DFT results

crystal & space group & functional & remark & result & expt. \\
\hline
bcc Nb & - & HSEsol & - & net magnetic moment 0.00 μB/atom & - \\
BaV2O8Se & Pnma & rev-vdW-DF2 & - & calculated least direct gap 1.88 eV & band gap = 2.13 eV (powder, UV-vis diffuse reflectance) \\
Mn5Si3O12 garnet & - & BEEF-vdW & - & volume 10.7 Å³/atom & volume = 10.40 Å³/atom (diffraction) \\
InI (indium iodide) & Cmcm & r²SCAN+rVV10 & - & static dielectric constant 43.5 & static permittivity = 26 (orthorhombic, 298 K) \\
yttrium iron garnet (Fe5Y3O12) & - & r²SCAN+D4 & - & bulk modulus 168 GPa & bulk modulus = 161.5 GPa (garnet, single crystal, 296 K, from single-crystal stiffnesses) \\
face-centered cubic Al & - & RPBE & - & elastic constant C33 110 GPa; elastic constant C44 32.2 GPa; elastic constant C66 32.2 GPa & C44 = 28 GPa (fcc, single crystal, 298 K) \\
beta-GaS & - & HSE06 hybrid DFT & - & calculated least direct gap 3.10 eV & smallest direct gap = 3.05 eV \\
ZrCl3 (zirconium chloride) & P63/mcm & revTPSS & it relaxed far from the starting structure & calculated band gap 0.00 eV & - \\